Computed values

We ran GGA-PBE on wurtzite GaN (space group No. 186) and found that its lattice constant a is 3.218 Å, its lattice constant c is 5.243 Å, its density is 5.912 g/cm³, its mean distance to the nearest neighbour is 1.967 Å and its mean distance from N to its 4 nearest neighbours is 1.969 Å. In experiments on it, a = 3.189, c = 5.186 Å (wurtzite, quoted experimental value) and the density is 6.095 g/cm³. When Te incorporated on the Bi sublattice (TeBi) (next to 2 Li and 9 Na) in ordered Na1.5Li1.5Bi (space group No. 187) (1 out of 6) is calculated with GGA-PBE, the lattice constant a is 5.157 Å, the lattice constant c is 9.413 Å, the mean distance from the doped site to its 11 nearest neighbours is 3.290 Å and the change in volume per atom is 0.912 %.